δ′-NNb in P6_3/mmc, hexagonal, -1.5% uniaxial strain along [1-100]; r²SCAN (remark: without LO-TO splitting); highest-frequency Γ mode without LO–TO splitting 670 cm^-1
AlCu4Zn in C2/m, monoclinic; HSE06 (remark: without LO-TO splitting); highest-frequency Γ mode without LO–TO splitting 301 cm^-1
hawleyite (CdS); r²SCAN (remark: without LO-TO splitting); highest-frequency Γ mode without LO–TO splitting 228 cm^-1; vs observed: CdS (F-43m): highest zone-centre phonon 246 cm⁻¹ (film, 4.1 nm, 100 K, in situ resonant Raman)
CdPb4STe4 in R-3m, rhombohedral, -1.6% biaxial strain in the (0001) plane; PET-OMAD-S (machine-learned potential) (remark: without LO-TO splitting); highest-frequency Γ mode without LO–TO splitting 182 cm^-1
PbSb2Te4 in R-3m, rhombohedral; rVV10 (remark: without LO-TO splitting); highest-frequency Γ mode without LO–TO splitting 152 cm^-1
Ti3Co2Cu in P4/mmm; r²SCAN (remark: without LO-TO splitting); highest-frequency Γ mode without LO–TO splitting 293 cm^-1
FLiO3S in C2/m, monoclinic, +1.5% biaxial strain in the (001) plane, other dimensions held; CHGNet 0.3.0+D3(BJ) (machine-learned potential) (remark: without LO-TO splitting); highest-frequency Γ mode without LO–TO splitting 1254 cm^-1
Ni2Y in Fd-3m, cubic; PBEsol (remark: without LO-TO splitting); highest-frequency Γ mode without LO–TO splitting 265 cm^-1
Ag2CuMo2 in I4mm, tetragonal, +1.6% uniaxial strain along [001]; r²SCAN (remark: without LO-TO splitting); highest-frequency Γ mode without LO–TO splitting 215 cm^-1
Ta2Li in P21/m; PBEsol (remark: without LO-TO splitting); highest-frequency Γ mode without LO–TO splitting 390 cm^-1
AgAu5Pt2 in I4/mmm, tetragonal, -3% uniaxial strain along [110], other dimensions held; EAM (force field) (remark: without LO-TO splitting); highest-frequency Γ mode without LO–TO splitting 180 cm^-1
RhPt2Sn in P4/mmm; MACE-MPA-0 (machine-learned potential) (remark: without LO-TO splitting); highest-frequency Γ mode without LO–TO splitting 179 cm^-1
rock-salt GaTe in Fm-3m, cubic, -2% uniaxial strain along [111]; HSE06 (remark: without LO-TO splitting); highest-frequency Γ mode without LO–TO splitting 81 cm^-1; vs observed: unstrained GaTe (C2/m): highest zone-centre phonon 284 cm⁻¹ (Raman scattering)
ordered AgIn0.5Ga0.5S2 in I-42m, tetragonal; PBEsol (remark: without LO-TO splitting); highest-frequency Γ mode without LO–TO splitting 339 cm^-1
CoH6Lu in R-3m, rhombohedral, on the lattice of LaCoH6; PBEsol (remark: without LO-TO splitting); highest-frequency Γ mode without LO–TO splitting 1916 cm^-1
ordered Hg0.6Zn0.4Te in I-4m2, tetragonal; Stillinger-Weber (force field) (remark: without LO-TO splitting); highest-frequency Γ mode without LO–TO splitting 258 cm^-1